- La4N2Se3 [Pnnm, no. 58]: DFT-PBEsol calculated lowest direct band-gap energy E_dir 1.374 eV
- Hf2ZrSe6 [C2/m, no. 12], 2D sheet, 1 layer: PBE+D3(BJ) calculated lowest direct band-gap energy E_dir 0.543 eV
- Mo2SeS3 [Cm, no. 8], 2D sheet, 2 layers: hybrid DFT (HSE06) calculated lowest direct band-gap energy E_dir 2.240 eV
- LiBaBi [P-6m2]: hybrid DFT (HSE06) calculated lowest direct band-gap energy E_dir 0.877 eV
- (11-20)-oriented hexagonal lithium phosphide surface, 4.2 Å film: PBE+D3 calculated lowest direct band-gap energy E_dir 0.897 eV
- Ga2PAs [P3m1, no. 156]: HSE06@PBE calculated lowest direct band-gap energy E_dir 1.616 eV [measured: GaP0.5As0.5 (alloy, F-43m): smallest direct gap 2.04 eV (polycrystal, 1e+17 carriers per cm³, 300 K, electroreflectance)]
- (001)-oriented scheelite-type silver perrhenate surface, 11.3 Å film: DFT (r2SCAN) calculated lowest direct band-gap energy E_dir 2.362 eV
- rutile GeO2 [P42/mnm], (101) surface, 9.7 Å film: DFT (LDA) calculated lowest direct band-gap energy E_dir 1.307 eV [measured: bulk GeO2 (rutile, P42/mnm): band gap 4.68 eV]
- HAlO2 [Pa-3], (001) surface, 11.9 Å film: DFT (r2SCAN) calculated lowest direct band-gap energy E_dir 5.028 eV
- (11-20)-oriented InAlAsSb surface [R3m, no. 160], 8.8 Å film: DFT (r2SCAN) calculated lowest direct band-gap energy E_dir 1.210 eV
- (110)-oriented alpha-copper indium diselenide surface, 4.1 Å film: DFT-PBEsol calculated lowest direct band-gap energy E_dir 1.322 eV [measured: bulk CuInSe2 (chalcopyrite, I-42d): band gap 1.02 eV (300 K)]
- Mg2BrCl3 [C2/m]: PBEsol+D3 calculated lowest direct band-gap energy E_dir 5.026 eV
- anatase TiO2 [I41/amd]: LAK calculated lowest direct band-gap energy E_dir 3.100 eV [measured: smallest direct gap 3.5 eV (anatase)]
- (11-20)-oriented InAlCTe surface [R3m, no. 160], 7.7 Å film: DFT-PBEsol calculated lowest direct band-gap energy E_dir 1.059 eV
- InSc2BN4 [Cm, no. 8]: HSEsol calculated lowest direct band-gap energy E_dir 1.872 eV
- yttrium oxyselenide (Y2O2Se) [P-3m1, no. 164], (11-20) slab, 3.8 Å film: DFT-PBE calculated lowest direct band-gap energy E_dir 2.351 eV
- SnGeBi4Te8 [C2/m, no. 12], 2D sheet, 1 layer: hybrid DFT (HSE06) calculated lowest direct band-gap energy E_dir 1.313 eV
- lithium metasilicate (Li2SiO3) [Cmc2_1, no. 36], (110) slab, 4.6 Å film: DFT (LDA) calculated lowest direct band-gap energy E_dir 4.272 eV
- Sb4SSe2Te3 [Cm, no. 8], 2D sheet, 3 layers: PBE+D3(BJ) calculated lowest direct band-gap energy E_dir 0.270 eV
- Ge2SiN4 [P21/m], (010) surface, 6.0 Å film: HSE06@PBE calculated lowest direct band-gap energy E_dir 2.590 eV
- (11-20)-oriented ferroelectric lithium niobate surface, 10.3 Å film: DFT-PBEsol calculated lowest direct band-gap energy E_dir 3.128 eV [measured: bulk LiNbO3 (R3c): smallest direct gap 3.8 eV (single crystal, optical absorption)]
- Mo3S4SeTe [Cm, no. 8], 2D sheet, 2 layers: HSEsol calculated lowest direct band-gap energy E_dir 1.555 eV
- GaAl2P3 [I-4m2, no. 119]: PBE+D3 calculated lowest direct band-gap energy E_dir 1.841 eV
- (001)-oriented rutile hafnia surface, 8.0 Å film: RPBE calculated lowest direct band-gap energy E_dir 3.446 eV [measured: bulk HfO2 (monoclinic, P21/c): smallest direct gap 5.61 eV (powder, 300 K, diffuse reflectance)]
- (110)-oriented tetragonal silicon disulfide surface [I-42d, no. 122], 13.6 Å film: HSEsol calculated lowest direct band-gap energy E_dir 3.503 eV
- CaGeN2 [I-42d]: r2SCAN+D3(BJ) calculated lowest direct band-gap energy E_dir 3.347 eV
- HfZr2SnS8 [Cm, no. 8], 2D sheet, 1 layer: PBE+D3(BJ) calculated lowest direct band-gap energy E_dir 1.232 eV
- 2H-silicon carbide [P6_3mc, no. 186]: PBE+D4 calculated lowest direct band-gap energy E_dir 3.972 eV [measured: SiC (cubic, F-43m): smallest direct gap 6.0 eV (300 K)]
- (11-20)-oriented ferroelectric lithium tantalate surface, 7.7 Å film: DFT-PBEsol calculated lowest direct band-gap energy E_dir 3.099 eV [measured: bulk LiTaO3 (R3c): smallest direct gap 4.9 eV (298 K)]
- (010)-oriented orthorhombic lead(II) fluoride surface, 3.9 Å film: PBE0@PBE calculated lowest direct band-gap energy E_dir 6.652 eV [measured: bulk PbF2 (cubic, Fm-3m): band gap 5.0 eV]
- hieratite (potassium fluorosilicate), (110) slab, 5.7 Å film: PBE0@PBE calculated lowest direct band-gap energy E_dir 9.659 eV [measured: bulk K2SiF6 (Fm-3m): optical gap 9.6 eV (powder, 7.3 K, exciton peak in synchrotron VUV luminescence excitation spectrum)]
- antifluorite Rb2Se [Fm-3m], (111) surface, 9.2 Å film: HSE06@PBE calculated lowest direct band-gap energy E_dir 2.740 eV